Calculated properties

Experiment gives CrTe (P63/mmc) an ordered moment of 2.45 μB (NiAs type, for Cr). Calculations on NiAs-type chromium monotelluride with BLYP yield a density of states N(E) averaged over approximately E_F ± 0.2 eV of 0.465 states/eV per atom, a mean Fermi speed of 3.544 10⁵ m/s, a spin polarization near the Fermi level of 79.76 % and a largest atomic spin magnetic moment of 3.823 μB.

Calculations on a sheet of CrBr3 (chromium(III) bromide) with HSEsol yield a VBM depth below vacuum of 7.5 eV.

Calculations on Cd8S3Se3Te2 (space group P4mm) with LDA yield a density of states N(E) averaged over approximately E_F ± 0.4 eV of 0.197 states/eV per atom.

With r²SCAN, we obtain for MgSiP2 (magnesium silicon phosphide) (space group P3m1) a lowest Γ-point phonon frequency excluding acoustic modes (imaginary reported as negative) of 86.07 cm-1.

With PET-OMat-S (machine-learned potential), we obtain for CdHgSSe (space group P3m1) a bulk modulus B of 47 GPa.

With GFN1-xTB (tight binding), we obtain for a sheet of TiSe2 (titanium diselenide) (+0.5% biaxial strain in its plane) (remark: doubtful: the gap is so narrow that the bands may be crossed or inverted) a calculated minimum direct energy gap of 0.135 eV.

Calculations on AgCoO2 (silver cobalt oxide) (space group P4/mmm) (at 4 GPa) with PBE (remark: not the ground state) yield a unit-cell parameter a of 3.078 angstrom, a c-axis length of 4.688 angstrom, a crystal density of 7.432 g cm⁻³, a mean nearest-neighbor separation of 2.177 angstrom, a distance from silver to the closest atom in its first coordination shell of 2.177 angstrom and a distance from Ag to its farthest first-shell neighbor of 2.344 angstrom.

With r²SCAN, we obtain for AgInSn2 (space group P-6m2) (-1% uniaxial strain along [11-20]) a density of states N(E) averaged over approximately E_F ± 0.2 eV of 0.427 states/eV per atom, a strain-induced change in total energy of 0.787 meV/atom and a uniaxial tensile stress (negative in compression) of -0.076 GPa.

Calculations on PbCaHfZrO6 (space group F-43m) with HSE06@PBE yield a calculated minimum direct energy gap of 4.691 eV.

Calculations on WC-type molybdenum phosphide (-1.5% biaxial strain in the (0001) plane) with PBEsol yield a density of states N(E) averaged over approximately E_F ± 0.2 eV of 0.357 states/eV per atom, a mean Fermi speed of 6.689 10⁵ m/s, a strain-induced change in total energy of 8.375 meV/atom and a half-trace of the in-plane stress tensor (compression negative) of -6.233 GPa.

With PBE+D3, we obtain for In2Al5P2As5 (space group R3m) a formation energy from the elements of -0.4 eV/atom.

Calculations on ordered Sn0.25Ge0.75O2 (space group Immm) with MS2 yield an effective mass of electrons of 0.20 m_e.

Calculations on KMo2AgC2 (space group P-6m2) with PBE yield a unit-cell parameter a of 3.157 angstrom, a c-axis length of 10.96 angstrom, a crystal density of 6.372 g cm⁻³, a mean nearest-neighbor separation of 2.323 angstrom, a distance from potassium to the closest atom in its first coordination shell of 2.906 angstrom and a distance from K to its farthest first-shell neighbor of 3.157 angstrom.

As measured, BaTiS3 (P63/mmc) at ambient pressure has a volume of 22.92 Å³/atom (diffraction). Calculations on hexagonal barium titanium sulfide (space group P6_3/mmc) (at 3 GPa) with PBE yield a volume of 22 A^3/atom.

Calculations on high cristobalite (silicon dioxide) (+2.4% uniaxial strain along [001]) with non-SCC DFTB (tight binding) yield a strain-induced change in total energy of 2.557 meV/atom and a uniaxial tensile stress (negative in compression) of 2.174 GPa.

With GFN1-xTB (tight binding), we obtain for ordered Ge0.5Si2.5N4 (space group Pm) (-2% uniaxial strain along [100]) an effective mass of electrons of 0.83 m_e.

With MACE-MPA-0 (machine-learned potential), we obtain for TiMoN2 (space group P-3m1) a c44 of 136.7 GPa, a ν (Hill average) of 0.302, an isotropic aggregate V_P of 8.977 km/s, a transverse acoustic velocity v_T in polycrystalline form of 4.784 km/s and a Debye temperature Θ_D from the average sound velocity of 740.7 K.

With PBE, we obtain for a sheet of ordered HfS1.5Se0.5 an electron affinity (EA) of 5.2 eV.

With HSE06@PBE, we obtain for Ga5AlN6 (space group R3) (+1.6% uniaxial strain along [0001], other dimensions held) a calculated E_g of 3.1 eV.

With GW (G0W0 from PBEsol), we obtain for InGaAlP3 (space group P3m1) a calculated minimum direct energy gap of 1.661 eV.

Calculations on BeCdZnS3 (space group P3m1) with HSE06@PBE yield a calculated E_g of 2.8 eV.

Calculations on Li7Cu2N3 (space group R-3m) with PBE yield a formation energy from the elements of -0.4 eV/atom.

With r²SCAN, we obtain for CoNiSi (space group F-43m) a total density of states (TDOS) at E_F of 1.420 states/eV per atom, a mean Fermi speed of 2.348 10⁵ m/s, a spin polarization near the Fermi level of -69.51 % and a largest atomic spin magnetic moment of 1.657 μB.

With r²SCAN, we obtain for Zn2Al2O5 (space group P6_3/mmc) (at 12 GPa) an effective mass of electrons of 0.36 m_e.

With PBEsol, we obtain for ordered Mg0.25Zn0.75O (space group P3m1) (+2.4% biaxial strain in the (0001) plane, other dimensions held) a hole eff. mass (directional harmonic avg.) of 0.768 m_e, a strain-induced change in total energy of 12.60 meV/atom and a half-trace of the in-plane stress tensor (compression negative) of 6.971 GPa.

With GLLB-SC, we obtain for Si3Ge2Sn (space group P3m1) a hole eff. mass (directional harmonic avg.) of 0.149 m_e.

With GFN1-xTB (tight binding), we obtain for ordered Ge0.1875Si0.8125 (space group Cm) (+2% uniaxial strain along [100]) a hole eff. mass (directional harmonic avg.) of 0.260 m_e, a strain-induced change in total energy of 3.635 meV/atom and a uniaxial tensile stress (negative in compression) of 2.592 GPa.

Calculations on Mn2Fe3Co3 (space group Pmm2) (+3.6% uniaxial strain along [100]) with PBEsol (remark: doubtful) yield a unit-cell parameter a of 2.520 angstrom, a length of lattice vector b of 7.749 angstrom, a c-axis length of 4.184 angstrom, a crystal density of 9.232 g cm⁻³, a mean nearest-neighbor separation of 2.388 angstrom and a distance from iron to the closest atom in its first coordination shell of 2.371 angstrom.

With PBE+D3(BJ), we obtain for ordered AgGaS0.5Se1.5 (space group P3m1) a density of states N(E) averaged over approximately E_F ± 0.2 eV of 0.406 states/eV per atom.

When unstrained InSb (cubic, F-43m) is measured, the band gap is 0.18 eV (300 K). Calculations on wurtzite indium(III) antimonide (space group P6_3mc) (+2.4% biaxial strain in the (11-20) plane) with PBE yield a calculated E_g of 0.0 eV.

Calculations on ordered Mg0.25Zn0.75S0.5Se0.5 (space group P3m1) (at 2 GPa) with GLLB-SC yield a calculated minimum direct energy gap of 3.279 eV.

Calculations on Pb6OS5 (space group C2/m) with SevenNet-0 (machine-learned potential) yield a lowest Γ-point phonon frequency excluding acoustic modes (imaginary reported as negative) of -108.0 cm-1.